Computed values

ordered HfTe₀.₅Se₁.₅ (P3̄m1)
functional: r²SCAN+rVV10
hydrostatic pressure coefficient of the energy gap: -79.5 meV/GPa
calculated ∂E_g/∂(ln V): 2.06 eV
calculated direct-gap volume deformation potential a_V: 1.20 eV
hydrostatic bulk modulus: 25.9 GPa

Fe2ZrO5 (Cmcm)
functional: r²SCAN+U
hydrostatic pressure coefficient of the energy gap: 7.3 meV/GPa
calculated ∂E_g/∂(ln V): -1.22 eV
calculated direct-gap volume deformation potential a_V: -0.45 eV
fractional change in magnetic moment per fractional change in volume: 0.11
hydrostatic bulk modulus: 169 GPa

PbRb₄P₂Se₈ (Ibam)
functional: r²SCAN+rVV10
hydrostatic pressure coefficient of the energy gap: -16.8 meV/GPa
calculated ∂E_g/∂(ln V): 0.36 eV
hydrostatic bulk modulus: 21.4 GPa

ZnBaS₂ (Pnma)
functional: r²SCAN+rVV10
hydrostatic pressure coefficient of the energy gap: -61.5 meV/GPa
calculated ∂E_g/∂(ln V): 2.93 eV
calculated direct-gap volume deformation potential a_V: 2.89 eV
hydrostatic bulk modulus: 47.6 GPa

SnSb4Te7 (P-3m1)
functional: r²SCAN+rVV10
hydrostatic pressure coefficient of the energy gap: -126 meV/GPa
calculated ∂E_g/∂(ln V): 3.81 eV
calculated direct-gap volume deformation potential a_V: 3.81 eV
hydrostatic bulk modulus: 30.2 GPa

Ce₂O₃ (Ia3̄)
functional: r²SCAN+U
hydrostatic pressure coefficient of the energy gap: -31.9 meV/GPa
calculated ∂E_g/∂(ln V): 3.89 eV
calculated direct-gap volume deformation potential a_V: 3.85 eV
fractional change in magnetic moment per fractional change in volume: 0.06
hydrostatic bulk modulus: 122 GPa
measured: Ce2O3 (P-3m1): bulk modulus = 111 GPa (powder, high-pressure X-ray diffraction)

ZnB2C8N8 (P-3m1)
functional: r²SCAN+rVV10
hydrostatic pressure coefficient of the energy gap: -136 meV/GPa
calculated ∂E_g/∂(ln V): 2.85 eV
calculated direct-gap volume deformation potential a_V: 2.67 eV
hydrostatic bulk modulus: 21.0 GPa

Zn2PdO4 (P4122)
functional: r2SCAN meta-GGA
hydrostatic pressure coefficient of the energy gap: 5.3 meV/GPa
calculated ∂E_g/∂(ln V): -0.94 eV
calculated direct-gap volume deformation potential a_V: -1.26 eV
hydrostatic bulk modulus: 177 GPa

BiSr₄PO (I4mm)
functional: r²SCAN+rVV10
hydrostatic pressure coefficient of the energy gap: -24.1 meV/GPa
calculated ∂E_g/∂(ln V): 1.10 eV
calculated direct-gap volume deformation potential a_V: 1.23 eV
hydrostatic bulk modulus: 45.7 GPa

AgCuSr₂P₂ (P6̄m2)
functional: r2SCAN meta-GGA
hydrostatic pressure coefficient of the energy gap: -4.7 meV/GPa
calculated ∂E_g/∂(ln V): 0.30 eV
calculated direct-gap volume deformation potential a_V: -4.05 eV
hydrostatic bulk modulus: 64.0 GPa

C₁₁H₁₂O₆ (P1̄)
functional: r²SCAN+rVV10
hydrostatic pressure coefficient of the energy gap: -122 meV/GPa
calculated ∂E_g/∂(ln V): 1.58 eV
calculated direct-gap volume deformation potential a_V: 1.11 eV
hydrostatic bulk modulus: 13.0 GPa

Sr4HfN4 (P-1)
functional: r2SCAN meta-GGA
hydrostatic pressure coefficient of the energy gap: 29.6 meV/GPa
calculated ∂E_g/∂(ln V): -2.22 eV
calculated direct-gap volume deformation potential a_V: -3.03 eV
hydrostatic bulk modulus: 75.1 GPa